Computed values

As measured, unstrained ZnSe (cubic, F-43m) has a band gap of 2.8 eV. With HSE06@PBE, we obtain for cubic zinc selenide (-4.5% equibiaxial strain in (001)) a calculated minimum vertical band gap of 2.132 eV.
With PBE0@PBE, we obtain for ordered Hf0.75Zr0.25O2 [P-42m, tetragonal] (+0.5% equibiaxial strain in (001)) a calculated minimum vertical band gap of 7.145 eV.
With MS2, we obtain for silicon diselenide (SiSe2) [P3_121, trigonal] (-0.5% equibiaxial strain in (0001)) a calculated minimum vertical band gap of 2.047 eV.
When AgGaSSe (alloy, I-42d) is measured, the band gap is 2.33 eV (nanostructure, UV-vis absorption edge extrapolation). Calculations on AgGaSSe [I2_12_12_1, orthorhombic] with PBE yield a calculated minimum vertical band gap of 0.629 eV.